Compound & Space group & System & Functional & Remark & Result & lab value \\
\hline
NiAs-type vanadium phosphide & No. 194 & - & LAK & - & computed band gap Eg 0.0 eV & - \\
magnesium cadmium zinc telluride MgCdZnTe3 & No. 156 & (11-20) surface, thickness t = 6.8 Å & HSE06@PBE & - & ionization potential (IP) 5.9 eV & - \\
TiVO4 & Cm & - & PBE & - & density of states N(E) averaged over approximately EF ± 0.4 eV 0.290 states/eV per atom; spin polarization near EF 93.38 %; highest spin magnetic moment among all atomic sites 0.906 μB; VO2–TiO2 mixing energy (C2/m endmembers as reference) 19.22 meV per atom & - \\
lithium cobalt oxide LiCo3O6 & No. 12 & neutral cobalt vacancy defect (VCo) (site 1 of 2), relative to the pure elements, supercell of 30 atoms & WC & doubtful: it includes the strain energy of another functional's geometry & formation enthalpy 4.0 eV & - \\
Mo2SBr2 & Cmcm & - & optB88-vdW & - & computed widest band gap in the vicinity of the Fermi level 1.006 eV; computed electronic gap between occupied and empty levels 1.006 eV & band gap = 1.64 eV (single crystal, 298 K, cleaved surface, p-type, scanning tunneling spectroscopy) \\
2H-gallium phosphide & - & - & revPBE & - & V/N 22 Å³ per atom & GaP (F-43m): volume = 20.24 Å³/atom (diffraction) \\
ordered Ta1.5Nb1.5W & No. 47 & - & r²SCAN & - & avg. distance from Nb to its 8 NNs 2.825 Å & - \\
magnesium cadmium zinc oxide MgCd3Zn2O6 & No. 156 & neutral cadmium vacancy defect (VCd) (site 3 of 3), relative to the pure elements, supercell of 36 atoms & r²SCAN & - & formation enthalpy 5.5 eV & - \\
corundum (alumina) & - & (0001) surface, thickness t = 10.8 Å & LDA & doubtful: it includes the strain energy of another functional's geometry & surface energy 2.2 J/m² & Al2O3 (R-3c): mean surface energy = 1 J/m² (from equilibrium with liquid nickel, sessile drop) \\
Mg1 Pb1 Se1 Te1 & No. 160 & (11-20) surface, thickness t = 4.3 Å & LDA & - & computed band gap Eg 1.8 eV & - \\
WRe2 intermetallic & No. 164 & - & PBEsol & - & a 2.770 Å; c-axis lattice parameter 13.59 Å & - \\
manganese cobalt germanide MnCoGe & No. 194 & (11-20) surface, thickness t = 4.0 Å & PBEsol & - & surface energy 1.9 J/m² & - \\
S1 Te1 W1 & No. 187 & - & LDA & - & computed electronic gap between occupied and empty levels 0.000 eV & - \\
monoclinic hafnium oxide & - & - & HSEsol & - & computed widest band gap in the vicinity of the Fermi level 5.425 eV; computed electronic gap between occupied and empty levels 5.425 eV & band gap = 5.7 eV (monoclinic) \\
Hg1 Se1 Sn1 Te1 & No. 6 & arsenic incorporated on the selenium sublattice (AsSe) (next to 1 Hg and 5 Sn), -1.6% equibiaxial strain parallel to (100), a {100} plane of the underlying tetragonal lattice, As doping level 12.5% & LDA & doubtful: it relaxed to a cell whose proportions differ from the given one's by over 8% & density of states N(E) averaged over approximately EF ± 0.4 eV 0.372 states/eV per atom & - \\
ruthenium palladium nickel germanide RuPd2NiGe2 & No. 115 & cadmium incorporated on the palladium sublattice (CdPd), 1 of 8 replaced & PBE & - & density of states N(E) averaged over approximately EF ± 0.4 eV 0.601 states/eV per atom & - \\
MnAuSb & F-43m & Cr substituting for Mn, 1 in 8 & PET-OMat-S (machine-learned potential) & not the ground state & ΔE_sub 0.4 eV & - \\
C5 Ge1 Sn6 & No. 156 & arsenic incorporated on the carbon sublattice (AsC) (site 5 of 5), 1 of 15 replaced & r2SCAN+rVV10 & - & density of states N(E) averaged over approximately EF ± 0.4 eV 0.209 states/eV per atom & - \\
rock-salt strontium sulfide & No. 225 & (110) surface, thickness t = 12.8 Å & PET-OMAD-S (machine-learned potential) & - & surface energy 0.9 J/m² & - \\
magnesium zinc oxide Mg2ZnO3 & No. 164 & - & HSE06@PBE & - & computed Eg^dir 5.078 eV & - \\
perovskite cesium cadmium fluoride & - & - & rSCAN & - & computed band gap Eg 3.9 eV & - \\
niobium carbide (NbC) & - & (001) surface slab, approximately 9 Å thick, with In on the outermost Nb sites & PBEsol & - & average nearest-neighbor distance 2.232 Å; distance between the outermost atomic planes 7.347 Å; minimum distance d_min from a substitution site to any atom in the rest of the slab 2.240 Å & - \\
yttrium nitride (YN) & - & (001) surface slab, approximately 12 Å thick, with La on the outermost Y sites & LDA & - & computed band gap Eg 0.0 eV & - \\
ordered Mg0.75Zn0.25O & No. 221 & lithium incorporated on the zinc sublattice (LiZn), 1 of 8 replaced & PET-OMat-S (machine-learned potential) & - & ΔE_sub -1.3 eV & - \\
cubic strontium fluoride & - & (311) surface, thickness t = 13.9 Å & LAK & doubtful: it includes the strain energy of another functional's geometry & surface energy 1.2 J/m² & SrF2 (fluorite, Fm-3m): surface energy = 0.42 J/m² (controlled cleavage) \\
SnSiGe2 & P3m1 & Bi substituting for Sn (site 3 of 3), 1 in 9 & PBE & doubtful: it includes the strain energy of another functional's geometry & ΔE_sub 0.9 eV & - \\
1T-platinum diselenide & - & atomically thin sheet, 2-layer & r2SCAN+rVV10 & - & computed band gap Eg 0.4 eV & PtSe2 (P-3m1): band gap = 0.2 eV (film, 4 layers, 77 K, scanning tunnelling spectroscopy) \\
AlCu & R-3m & (10-10) surface, 4.8 Å film & PBEsol & - & surface energy 1.2 J/m² & - \\
ordered Mg0.5Cd0.5Cl2 & No. 12 & atomically thin sheet, 2-layer & HSE06@PBE & - & computed Eg^dir 5.452 eV & - \\
Mo1 S3 Se3 W2 & - & atomically thin sheet & r²SCAN & doubtful: it includes the strain energy of another functional's geometry & formation energy per atom -0.8 eV atom⁻¹ & - \\
Al2 C1 Hf4 N1 & No. 164 & - & PBEsol & - & a 3.207 Å; c-axis lattice parameter 14.20 Å & - \\
potassium yttrium tetrafluoride (KYF4) & No. 166 & (11-20) surface, thickness t = 5.9 Å & PBEsol & - & surface energy 0.4 J/m² & - \\